{"compound": "anatase-type SnO2", "space_group": "I41/amd", "method": "PW91", "calculated band gap [eV]": 1.62, "expt.": "SnO2 (phase not stated): band gap = 3.6 eV (macroscopic bulk)"}
{"compound": "InBN2", "space_group": "P3m1, #156", "method": "DFT (PBE)", "remark": "doubtful", "static dielectric constant": 43.0}
{"compound": "Ti5WC3", "space_group": "Cm, #8", "system": "[010], [100] shear strain component = +2.25%", "method": "DFT (PBEsol)", "mean distance to the nearest neighbour [Å]": 2.073, "shortest distance from C to its first shell of neighbours [Å]": 2.046, "longest distance from C to its first shell of neighbours [Å]": 2.129}
{"compound": "Ta2MoLi", "space_group": "Fm-3m, #225", "system": "using the Ta2MoZn cell parameters", "method": "DFT (PBE)", "density of states at the Fermi level [states/eV per atom]": 0.835}
{"compound": "GeSi2O6", "space_group": "C2", "system": "-1% uniaxial strain along [001]", "method": "DFT-LDA", "calculated band gap [eV]": 4.38}
{"compound": "FeMnNi", "space_group": "I4mm, #107", "method": "DFT (PBE)", "remark": "not the ground state", "formation energy [eV per atom]": 0.07}
{"compound": "CuIn3", "space_group": "P63/mmc", "method": "DFT (PBEsol)", "formation energy [eV per atom]": 0.16}
{"compound": "Hg4SSeTe2", "space_group": "P-42m", "method": "DFT (PBEsol)", "formation energy [eV per atom]": -0.14}
{"compound": "ordered Si0.5Ge0.25Sn0.25", "space_group": "P3m1, #156", "method": "DFT (PBE)", "remark": "without LO-TO splitting", "highest zone-center phonon frequency [cm⁻¹]": 370}
{"compound": "Zn4HfGeSi2N8", "space_group": "P1, #1", "method": "PW91", "remark": "doubtful", "hole mass (harmonic mean over directions) [m_e]": 1.805}
{"compound": "ordered Sn0.2Si0.8C", "space_group": "I-4m2, #119", "method": "DFT (PBE)", "mean electron effective mass [electron masses]": 0.30}
{"compound": "TaNb2C3", "space_group": "P3m1", "system": "on the lattice of TaNb2N3", "method": "DFT (PBEsol)", "remark": "doubtful: the average over energy may be far from the value at the Fermi level itself, and can even change the other way", "density of states within about 0.4 eV of the Fermi level [states/eV per atom]": 0.638}
{"compound": "cubic Li3Bi", "space_group": "Fm-3m", "method": "vdW-DF-C09", "bulk modulus [GPa]": 31}
{"compound": "ordered Hf0.5Zr0.25Ti0.25S0.5Se1.5", "space_group": "Cm, #8", "system": "biaxial ε∥ = +1.5%, (100) plane", "method": "r2SCAN+D3(BJ)", "longest distance from Hf to its first shell of neighbours [Å]": 2.672, "strain normal to the (100) plane [%]": -0.721}
{"compound": "Li8HfO6", "space_group": "R-3, #148", "system": "using the Li8CeO6 cell parameters", "method": "DFT (PBEsol)", "hole mass (harmonic mean over directions) [m_e]": 2.000}
{"compound": "W3Mo3Co7", "space_group": "R3m, #160", "method": "DFT-LDA", "density of states within about 0.4 eV of the Fermi level [states/eV per atom]": 1.103, "spin polarisation near the Fermi level [%]": -2.06}
{"compound": "Ba4PbTi5O15", "space_group": "P4/mmm, #123", "system": "uniaxial strain ε = -0.5% along [110]", "method": "MACE-MPA-0 (machine-learned potential)", "energy relative to the unstrained cell [meV/atom]": 0.267, "uniaxial stress, positive in tension [GPa]": -1.324}
{"compound": "tantalum(V) oxide", "space_group": "I4/mmm, #139", "system": "pressure: 6 GPa", "method": "DFT (PBEsol)", "calculated smallest direct gap [eV]": 1.704, "expt.": "Ta2O5 (Amm2) at ambient pressure: band gap = 4.0 eV (powder, diffuse reflectance)"}
{"compound": "TaVO5", "space_group": "Pm, #6", "system": "pressure: 12 GPa", "method": "GW (G0W0 from PBEsol)", "calculated smallest direct gap [eV]": 2.953}
{"compound": "VReSe4", "system": "two-dimensional crystal, using the VReS4 cell parameters", "method": "DFT-LDA", "calculated band gap [eV]": 0.99}
{"compound": "rutile (titania)", "method": "GFN1-xTB (tight binding)", "energy relative to the P6222 structure [meV/atom]": -118.0}
{"compound": "Zn3SiO5", "space_group": "R3m, #160", "method": "DFT (PBE)", "formation energy [eV per atom]": -1.69}
{"compound": "ordered PbHf0.5Ti0.5O3", "space_group": "P4mm, #99", "system": "biaxial ε∥ = -0.8%, (110) plane", "method": "DFT (PBEsol)", "volume [Å³ per atom]": 13.1}
{"compound": "Rb4Pd3Ni3S8", "space_group": "C2", "system": "-1% biaxial strain in the (001) plane", "method": "DFT (PBE)", "calculated band gap [eV]": 0.91}